Simulation summary

HSE06 run on In4Al4P5Sb3 (Pm), neutral Sb-on-P antisite defect (site 5 of 5), periodic cell with 64 atoms finished: calculated max. energy gap near E_F = 0.821 eV, calculated energy separation between the highest filled and lowest empty states = 0.821 eV
LC-ωPBE run on Mg4Zn3O7 (Imm2), N-on-O substitution (site 4 of 7), 7.14% N doping (remark: doubtful) finished: calculated max. energy gap near E_F = 7.184 eV
r²SCAN+D3(BJ)-ATM run on Ga8P5As3 (P1) finished: calculated max. energy gap near E_F = 1.649 eV, calculated energy separation between the highest filled and lowest empty states = 1.649 eV
r2SCAN run on orthorhombic Bi2SiO5 (Cmc21), Ge-on-Si substitution, 1 out of 4 finished: calculated max. energy gap near E_F = 3.260 eV, calculated energy separation between the highest filled and lowest empty states = 3.260 eV
B3LYP run on BiNbO4 (I41/a), neutral O monovacancy, periodic cell with 24 atoms finished: calculated max. energy gap near E_F = 2.505 eV, calculated energy separation between the highest filled and lowest empty states = 2.505 eV; vs measured: undoped BiNbO4 (phase not stated): band gap = 3.5 eV
mBEEF run on SnSiGe2 (P1) finished: calculated max. energy gap near E_F = 0.474 eV, calculated energy separation between the highest filled and lowest empty states = 0.474 eV
HISS run on InGa2Al2N5 (Imm2), neutral Ga-on-Al antisite, 30-atom cell finished: calculated max. energy gap near E_F = 3.766 eV, calculated energy separation between the highest filled and lowest empty states = 3.766 eV
OFR2 run on Ba3SiO (Imma), P-on-O substitution, 1 out of 6 finished: calculated max. energy gap near E_F = 0.351 eV, calculated energy separation between the highest filled and lowest empty states = 0.000 eV; vs measured: undoped Ba3SiO (orthorhombic inverse perovskite, Pnma): band gap = 0.62 eV (ceramic, 300 K, diffuse reflectance)
DSH run on MgTe (R-3m), As substituting for Te, 1 in 14 finished: calculated max. energy gap near E_F = 1.902 eV, calculated energy separation between the highest filled and lowest empty states = 1.354 eV, net magnetic moment of the simulation cell (spin only) = 1 Bohr magnetons, max. atomic spin moment m_s = 0.413 Bohr magnetons; vs measured: undoped MgTe (F-43m): band gap = 3.67 eV (2 K)
r²SCAN+rVV10 run on BaSrGa4O8 (Imm2), Pb-on-Ga substitution, 1 out of 8 finished: calculated max. energy gap near E_F = 1.885 eV, calculated energy separation between the highest filled and lowest empty states = 0.559 eV
HSE06 run on CaIn2O4 (Cmcm), neutral Ca vacancy, 28-atom cell (remark: doubtful) finished: calculated max. energy gap near E_F = 1.352 eV; vs measured: undoped CaIn2O4 (orthorhombic, Pnma): band gap = 3.88 eV (powder, diffuse reflectance)
HSE12s run on K4Sc2In2PO7 (Cm), near pair finished: calculated max. energy gap near E_F = 2.367 eV, calculated energy separation between the highest filled and lowest empty states = 2.367 eV
LDA run on S (P32) finished: calculated max. energy gap near E_F = 1.770 eV, calculated energy separation between the highest filled and lowest empty states = 1.770 eV; vs measured: S (Fddd): band gap = 2.5 eV
HSE06 run on Rb3CoH6 (Fm-3m) finished: calculated max. energy gap near E_F = 4.537 eV, calculated energy separation between the highest filled and lowest empty states = 4.537 eV
r2SCAN run on NaSr2TlCl6 (R3) finished: calculated max. energy gap near E_F = 4.822 eV, calculated energy separation between the highest filled and lowest empty states = 4.822 eV
HSEsol run on SrGe2As2, sheet finished: calculated max. energy gap near E_F = 1.165 eV, calculated energy separation between the highest filled and lowest empty states = 1.165 eV
HSE06 run on Li2TiN2 (P-3m1), neutral Ti vacancy, 45-atom cell finished: calculated max. energy gap near E_F = 1.046 eV, calculated energy separation between the highest filled and lowest empty states = 0.000 eV, net magnetic moment of the simulation cell (spin only) = 4 Bohr magnetons, max. atomic spin moment m_s = 0.431 Bohr magnetons
HSE06 run on Rb2KTlBr4 (P2/m), neutral Tl-on-K antisite, 32-atom cell finished: calculated max. energy gap near E_F = 4.587 eV, calculated energy separation between the highest filled and lowest empty states = 4.587 eV
PBEsol run on hexagonal ZnS finished: calculated max. energy gap near E_F = 2.155 eV, calculated energy separation between the highest filled and lowest empty states = 2.155 eV; vs measured: band gap = 3.91 eV (2H, 2 K, gap at Gamma)
HSE06 run on Cd4HgTe5 (I-4m2), neutral Hg-on-Cd antisite defect (site 1 of 2), periodic cell with 30 atoms finished: calculated max. energy gap near E_F = 1.024 eV, calculated energy separation between the highest filled and lowest empty states = 1.024 eV; vs measured: undoped Cd4HgTe5 (alloy, F-43m): band gap = 1.05 eV (300 K, optical transmission)
PBEsol run on delafossite YCuO2 (R-3m), Ge-on-Cu substitution, 1 out of 7 (remark: doubtful) finished: calculated max. energy gap near E_F = 0.755 eV; vs measured: undoped YCuO2 (phase not stated): optical gap = 3.5 eV
PBEsol run on Zn6SSe5 (Pmm2) finished: calculated max. energy gap near E_F = 1.301 eV, calculated energy separation between the highest filled and lowest empty states = 1.301 eV
r²SCAN+SOC run on KTe (P63/mmc), Sb-on-Te substitution, 1 out of 16 finished: calculated max. energy gap near E_F = 0.285 eV, calculated energy separation between the highest filled and lowest empty states = 0.146 eV
mBJ run on Cs2NaIrCl6 (P-3m1) finished: calculated max. energy gap near E_F = 3.038 eV, calculated energy separation between the highest filled and lowest empty states = 3.038 eV
HSE06 run on ZnSeO3 (Pnma), Cd-on-Zn substitution, 1 out of 8 finished: calculated max. energy gap near E_F = 5.048 eV, calculated energy separation between the highest filled and lowest empty states = 5.048 eV
HSE06 run on RbZn2BO3Cl2 (R32), Cd-on-Zn substitution, 25% Cd doping finished: calculated max. energy gap near E_F = 4.763 eV, calculated energy separation between the highest filled and lowest empty states = 4.763 eV; vs measured: undoped RbZn2BO3Cl2 (R32): optical gap = 6.26 eV (UV absorption)
GW (G0W0@r²SCAN) run on Mg2PN3 (Cmc21), Sb substituting for Mg, 1 in 16 finished: calculated max. energy gap near E_F = 1.833 eV, calculated energy separation between the highest filled and lowest empty states = 1.833 eV; vs measured: undoped Mg2PN3 (Cmc21): band gap = 5.0 eV (powder, diffuse reflectance)
TASK run on Sr5Ca3Si4 (Pm) finished: calculated max. energy gap near E_F = 1.192 eV, calculated energy separation between the highest filled and lowest empty states = 1.192 eV
HSE06 run on Mg3MnN3 (Cmcm), O-on-N substitution (6-fold site), 1 out of 12 finished: calculated max. energy gap near E_F = 0.809 eV, calculated energy separation between the highest filled and lowest empty states = 0.809 eV, net magnetic moment of the simulation cell (spin only) = 1 Bohr magnetons, max. atomic spin moment m_s = 2.703 Bohr magnetons
HSE06 run on GaAl2BP4 (P3m1) finished: calculated max. energy gap near E_F = 1.608 eV, calculated energy separation between the highest filled and lowest empty states = 1.608 eV
N12 run on InGa2Al5N8 (C222) finished: calculated max. energy gap near E_F = 2.692 eV, calculated energy separation between the highest filled and lowest empty states = 2.692 eV
HSE06 run on CuFeBr2I2 (P1), Te-on-I substitution (site 1 of 2), 1 out of 8 finished: calculated max. energy gap near E_F = 1.469 eV, calculated energy separation between the highest filled and lowest empty states = 1.469 eV, net magnetic moment of the simulation cell (spin only) = 1 Bohr magnetons, max. atomic spin moment m_s = 3.928 Bohr magnetons